DFT results

Formula, Space group, Method, Result, expt.
scheelite LiGdF₄, -, DFT (LDA), lattice constant a 5.108 Å; lattice constant c 10.753 Å, -
ErAu, Pm3̄m, r²SCAN+D3, lattice constant a 3.516 Å, a = 3.527 Å (diffraction)
K₂Ce(PO₄)₂, I4₁/amd, RPBE, lattice constant a 7.002 Å; lattice constant c 18.133 Å, "a = 7.032, c = 16.68 Å (diffraction)"
chalcopyrite CdGeP₂, I4̄2d, revTPSS, lattice constant a 5.774 Å; lattice constant c 10.811 Å, a = 5.74 Å